Computed values

- cubic perovskite FeSrO3, without spin polarization: DFT (PBE) volume 11.0 Å³/atom
- ordered W0.5Mo0.5O3 (P4/mmm, tetragonal), under 5 GPa pressure: DFT (PBE) computed bandgap energy 0.00 eV
- BiAs5Se2Te7, free-standing 2D crystal, keeping the BiSb5Se2Te7 lattice: DFT (r2SCAN) CBM depth below vacuum 5.02 eV
- SiO2 (P6222), +1.6% biaxial strain in the (10-10) plane: DFT (PBEsol) electron effective mass m* 0.52 mₑ [expt.: SiO2 (amorphous): electron mass 0.5 m_e (film, tunnelling effective mass, thermally grown thin oxide, Fowler-Nordheim tunnelling)]
- MoWS3Se (P3m1, trigonal): HSE06@PBE computed bandgap energy 0.99 eV
- ZnCdSSe (P3m1, trigonal), -0.8% axial strain in the [0001] direction: PET-OMat-S (machine-learned potential) (remark: without LO-TO splitting) highest optical phonon frequency at Γ 265 cm-1
- fcc Sn: DFT (PBE) crystallographic density Dx 7.087 g/cm³, average nearest-neighbor distance 3.401 angstrom, cell parameter a 4.810 angstrom, average distance from the Sn site to its 12 nearest neighbors 3.401 angstrom [expt.: Sn (white tin, I41/amd): density 7.29 g/cm³ (288 K)]
- corundum-type In2O3 (R-3c, rhombohedral), +1.5% axial strain in the [11-20] direction: DFT (PBEsol) cell parameter a 5.515 angstrom, c lattice constant 14.48 angstrom, crystallographic density Dx 7.179 g/cm³, average nearest-neighbor distance 2.133 angstrom, shortest O–neighbor distance in the first coordination shell 2.133 angstrom, distance from O to its farthest first-shell neighbor 2.274 angstrom [expt.: unstrained In2O3 (α, corundum, R-3c): a = 5.487, c = 14.51 Å, density 7.3115 g/cm³]
- rhombohedral perovskite TiHgO3 (R-3c, rhombohedral), +2% axial strain in the [1-100] direction: DFT (PBEsol) electron effective mass m* 0.43 mₑ
- CoCu3Al5 (P2/m): SevenNet-0 (machine-learned potential) G_VRH 27.11 GPa, VRH Young's modulus 73.58 GPa, νH 0.357, longitudinal wave speed cL in a polycrystal 5.157 km/s, speed of sound (shear waves, polycrystal) 2.431 km/s, Debye temperature from elastic wave velocities 326.9 K
- Cr4FeMgO8 (Imm2, orthorhombic): SevenNet-0 (machine-learned potential) (remark: doubtful) bulk modulus B0 154 GPa
- CdCl2-type NiCl2 (R-3m, rhombohedral): r2SCAN+rVV10 (remark: doubtful) electron effective mass m* 1.73 mₑ
- Hf4CN3 (Cmmm, orthorhombic): PET-MAD-S 1.6 (machine-learned potential) volume 11.9 Å³/atom
- ZrSiN2O (Cc, monoclinic): DFT (PBEsol) (remark: without LO-TO splitting) highest optical phonon frequency at Γ 1006 cm-1
- RuHfN2 (P-6m2, hexagonal): PET-OMAD-S (machine-learned potential) volume 10.6 Å³/atom
- WSTe, free-standing 2D crystal: DFT (PBE) E_form -0.37 eV/atom
- L10 NiFe (P4/mmm, tetragonal), (001)-plane biaxial strain: -1%: DFT (r2SCAN) net magnetization 1.69 μ_B/atom [expt.: unstrained NiFe (alloy, Fm-3m): saturation moment per atom 1.64 μB (magnetic induction)]
- L12 MgAg3: PET-OMAD-S (machine-learned potential) volume 16.9 Å³/atom [expt.: volume 17.34 Å³/atom (diffraction)]
- NiAs (P6_3/mmc, hexagonal), initially wurtzite: DFT (PBEsol) (remark: doubtful) density of states within about 0.2 eV of the Fermi energy 0.768 states/eV per atom, avg. Fermi velocity vF 5.086 10⁵ m/s
- hexagonal MoP, (0001)-plane biaxial strain: +2.4%: optB88-vdW (remark: without LO-TO splitting) highest optical phonon frequency at Γ 381 cm-1 [expt.: unstrained MoP (P-6m2): highest zone-centre phonon 409 cm⁻¹ (single crystal, Raman at room temperature)]
- Ag2I3 (R-3c, rhombohedral): PET-OMAD-S (machine-learned potential) lowest zone-center optical phonon frequency (negative if imaginary) 42.92 cm-1
- TiSi (Cmmm, orthorhombic), starting from the Amm2 structure: TPSS density of states within about 0.2 eV of the Fermi energy 0.531 states/eV per atom
- wurtzite CdS, (11-20)-plane biaxial strain: -1.2%: HSE06@PBE computed bandgap energy 2.12 eV [expt.: unstrained CdS (P63mc): band gap 2.42 eV (bulk)]
- Mg2Zn3S3Se2 (R3m): WC volume 22.4 Å³/atom
- Nb2CP MAX phase: DFT-LDA E_form -0.92 eV/atom
- face-centered cubic Pt: revPBE density of states within about 0.2 eV of the Fermi energy 1.888 states/eV per atom, avg. Fermi velocity vF 4.107 10⁵ m/s, Drude plasma energy ħω_p averaged over directions 8.491 eV, (ρλ)_avg over directions 3.605 10⁻¹⁶ Ω m² [expt.: plasma energy 5.1 eV]
- CrSiTe3, free-standing 2D crystal: HSE03 computed bandgap energy 0.98 eV
- AlInAsSb (Pm, monoclinic), +0.75% axial strain in the [100] direction: DFT (r2SCAN) cell parameter a 7.566 angstrom, lattice parameter b 4.318 angstrom, c lattice constant 7.524 angstrom, crystallographic density Dx 4.862 g/cm³, average nearest-neighbor distance 2.583 angstrom, shortest As–neighbor distance in the first coordination shell 2.477 angstrom
- PbSiSb2 (P3m1, trigonal): PET-MAD-S 1.6 (machine-learned potential) lowest zone-center optical phonon frequency (negative if imaginary) 29.29 cm-1
- ZnTe (F-43m, cubic): DFT (PBEsol) G_VRH 23.56 GPa, VRH Young's modulus 61.12 GPa, elastic stiffness constant C11 71.06 GPa, elastic stiffness constant C12 39.77 GPa, elastic stiffness constant C44 31.00 GPa [expt.: shear modulus 23.4 GPa, Young's modulus 61.1 GPa, C11 71.3 GPa (cubic), C12 40.9 GPa (cubic), C44 31.2 GPa (300 K)]
- SnNiAu2 (C2/m, monoclinic), under 0.5 GPa pressure: DFT (PBEsol) cell parameter a 4.581 angstrom, lattice parameter b 4.588 angstrom, c lattice constant 6.425 angstrom, crystallographic density Dx 14.05 g/cm³, average nearest-neighbor distance 2.738 angstrom, average distance from the Ni site to its 8 nearest neighbors 2.675 angstrom
- CdI2-type MgBr2, (0001)-plane biaxial strain: -0.5%: PBE+D3(BJ) computed bandgap energy 4.45 eV [expt.: unstrained MgBr2 (P-3m1): band gap 8.2 eV]